CsVF4 [#123]
functional: r2SCAN+U
largest site-resolved magnetic moment: 1.50 Bohr magnetons
net magnetization: 0.00 T
FM stabilisation energy against the most favourable competing order: -12 meV per magnetic atom

ZrTaNbTe6 [P312]
functional: r2SCAN+D4
largest site-resolved magnetic moment: 0.57 Bohr magnetons
net magnetization: 0.00 T
modulus of the electron spin polarization P(E_F): 0.0 %
FM stabilisation energy against the most favourable competing order: -6 meV per magnetic atom

EuBPO5 [P3121]
functional: r2SCAN meta-GGA
remark: the magnetic order is undecided
largest site-resolved magnetic moment: 6.77 Bohr magnetons
net magnetization: 0.88 T
FM stabilisation energy against the most favourable competing order: 1 meV per magnetic atom

Cs2RhPdH6 [Fm-3m]
functional: r2SCAN meta-GGA
largest site-resolved magnetic moment: 0.55 Bohr magnetons
net magnetization: 0.00 T
modulus of the electron spin polarization P(E_F): 0.0 %
FM stabilisation energy against the most favourable competing order: -2 meV per magnetic atom

KRuF6 [#166]
functional: r2SCAN+rVV10
largest site-resolved magnetic moment: 1.62 Bohr magnetons
net magnetization: 0.00 T
FM stabilisation energy against the most favourable competing order: -3 meV per magnetic atom

Li7NiN2 [R-3m]
functional: r2SCAN meta-GGA
largest site-resolved magnetic moment: 0.84 Bohr magnetons
net magnetization: 0.09 T
modulus of the electron spin polarization P(E_F): 42 %
FM stabilisation energy against the most favourable competing order: 1 meV per magnetic atom

mawbyite (PbFe2(AsO4)2(OH)2)
functional: r2SCAN+U
largest site-resolved magnetic moment: 3.99 Bohr magnetons
net magnetization: 0.00 T
FM stabilisation energy against the most favourable competing order: -30 meV per magnetic atom

Mn(BF4)F2 [#2]
functional: r2SCAN+U+rVV10
remark: the magnetic order is undecided
largest site-resolved magnetic moment: 3.31 Bohr magnetons
net magnetization: 0.50 T
FM stabilisation energy against the most favourable competing order: 0.0 meV per magnetic atom

ScOs2O6 [P21/c]
functional: r2SCAN meta-GGA
largest site-resolved magnetic moment: 0.46 Bohr magnetons
net magnetization: 0.00 T
modulus of the electron spin polarization P(E_F): 0.0 %
FM stabilisation energy against the most favourable competing order: -10.2 meV per magnetic atom

AgCuF7 [#74]
functional: DFT (PBE)
largest site-resolved magnetic moment: 0.85 Bohr magnetons
net magnetization: 0.08 T
modulus of the electron spin polarization P(E_F): 48 %
FM stabilisation energy against the most favourable competing order: 29 meV per magnetic atom

Li2BaMnV2O8 [#147]
functional: r2SCAN+U
remark: the magnetic order is undecided
largest site-resolved magnetic moment: 4.22 Bohr magnetons
net magnetization: 0.00 T
FM stabilisation energy against the most favourable competing order: 0.0 meV per magnetic atom

GdMnB4 [#65]
functional: r2SCAN meta-GGA
largest site-resolved magnetic moment: 6.99 Bohr magnetons
net magnetization: 1.00 T
modulus of the electron spin polarization P(E_F): 50 %
FM stabilisation energy against the most favourable competing order: -52 meV per magnetic atom

TiCo4P [#160]
functional: DFT (PBE)
largest site-resolved magnetic moment: 1.58 Bohr magnetons
net magnetization: 0.49 T
modulus of the electron spin polarization P(E_F): 41 %
FM stabilisation energy against the most favourable competing order: 25 meV per magnetic atom

Lu4V3ReO14 [R-3m]
functional: PBE0
largest site-resolved magnetic moment: 1.45 Bohr magnetons
net magnetization: 0.28 T

V3Sn [#63]
functional: r2SCAN meta-GGA
largest site-resolved magnetic moment: 1.34 Bohr magnetons
net magnetization: 0.10 T
modulus of the electron spin polarization P(E_F): 24 %
FM stabilisation energy against the most favourable competing order: -41 meV per magnetic atom

Ti3V2Sn3 [#193]
functional: r2SCAN meta-GGA
largest site-resolved magnetic moment: 1.74 Bohr magnetons
net magnetization: 0.00 T
modulus of the electron spin polarization P(E_F): 0.0 %
FM stabilisation energy against the most favourable competing order: -187 meV per magnetic atom

Li5EuS4 [R-3m]
functional: r2SCAN meta-GGA
remark: the magnetic order is undecided
largest site-resolved magnetic moment: 6.27 Bohr magnetons
net magnetization: 0.38 T
modulus of the electron spin polarization P(E_F): 100 %

Cs3CoNbO5 [#11]
functional: r2SCAN+U
largest site-resolved magnetic moment: 2.33 Bohr magnetons
net magnetization: 0.00 T
FM stabilisation energy against the most favourable competing order: -138 meV per magnetic atom

MnS [#129]
functional: r2SCAN meta-GGA
largest site-resolved magnetic moment: 3.99 Bohr magnetons
net magnetization: 0.00 T
FM stabilisation energy against the most favourable competing order: -374 meV per magnetic atom
observed: MnS (α, Fm-3m): ordered moment = 5 μB (for Mn, low temperature, neutron diffraction)

O'3-NaMnO2
functional: DFT (PBE)
largest site-resolved magnetic moment: 3.06 Bohr magnetons
net magnetization: 0.00 T
FM stabilisation energy against the most favourable competing order: -116 meV per magnetic atom
observed: ordered moment = 2.92 μB (for Mn, neutron powder diffraction)

AgMnF5 [#2]
functional: r2SCAN+U
largest site-resolved magnetic moment: 2.93 Bohr magnetons
net magnetization: 0.36 T
modulus of the electron spin polarization P(E_F): 100 %
FM stabilisation energy against the most favourable competing order: 26 meV per magnetic atom

Mn3Co4Al [#229]
functional: r2SCAN meta-GGA
largest site-resolved magnetic moment: 2.97 Bohr magnetons
net magnetization: 1.54 T
modulus of the electron spin polarization P(E_F): 88 %
FM stabilisation energy against the most favourable competing order: 64 meV per magnetic atom

Y2Fe9Si8 [#166]
functional: r2SCAN meta-GGA
largest site-resolved magnetic moment: 2.29 Bohr magnetons
net magnetization: 0.00 T
modulus of the electron spin polarization P(E_F): 0.0 %
FM stabilisation energy against the most favourable competing order: -47.4 meV per magnetic atom

MnVO3 [#9]
functional: r2SCAN+U
remark: the magnetic order is undecided
largest site-resolved magnetic moment: 4.10 Bohr magnetons
net magnetization: 0.22 T
FM stabilisation energy against the most favourable competing order: -0.9 meV per magnetic atom

LiVF3 [R-3]
functional: r2SCAN+U
largest site-resolved magnetic moment: 2.24 Bohr magnetons
net magnetization: 0.00 T
FM stabilisation energy against the most favourable competing order: -89 meV per magnetic atom

GdYI5Br [#1]
functional: r2SCAN+rVV10
remark: the magnetic order is undecided
largest site-resolved magnetic moment: 6.98 Bohr magnetons
net magnetization: 0.23 T
FM stabilisation energy against the most favourable competing order: 0.0 meV per magnetic atom

Ni2ZrTe3 [#11]
functional: r2SCAN+rVV10
remark: the magnetic order is undecided
largest site-resolved magnetic moment: 0.34 Bohr magnetons
net magnetization: 0.06 T
modulus of the electron spin polarization P(E_F): 44 %
FM stabilisation energy against the most favourable competing order: 0.0 meV per magnetic atom

SrFeBO4 [P63]
functional: r2SCAN+U
largest site-resolved magnetic moment: 3.72 Bohr magnetons
net magnetization: 0.00 T
FM stabilisation energy against the most favourable competing order: -12 meV per magnetic atom

hexagonal Gd2O3
functional: DFT (PBE)
largest site-resolved magnetic moment: 6.77 Bohr magnetons
net magnetization: 0.00 T
FM stabilisation energy against the most favourable competing order: -8 meV per magnetic atom

Fe2AlO4 spinel [Fd-3m]
functional: r2SCAN meta-GGA
largest site-resolved magnetic moment: 3.75 Bohr magnetons
net magnetization: 1.49 T
modulus of the electron spin polarization P(E_F): 100 %
FM stabilisation energy against the most favourable competing order: 22 meV per magnetic atom

Ca2YGe2Si2 [P-4m2]
functional: r2SCAN meta-GGA
largest site-resolved magnetic moment: 0.05 Bohr magnetons
net magnetization: 0.04 T
modulus of the electron spin polarization P(E_F): 4 %
FM stabilisation energy against the most favourable competing order: 3 meV per magnetic atom

ZrFe4Ga4Al4 [#139]
functional: r2SCAN meta-GGA
largest site-resolved magnetic moment: 2.01 Bohr magnetons
net magnetization: 0.44 T
modulus of the electron spin polarization P(E_F): 5 %
FM stabilisation energy against the most favourable competing order: 19 meV per magnetic atom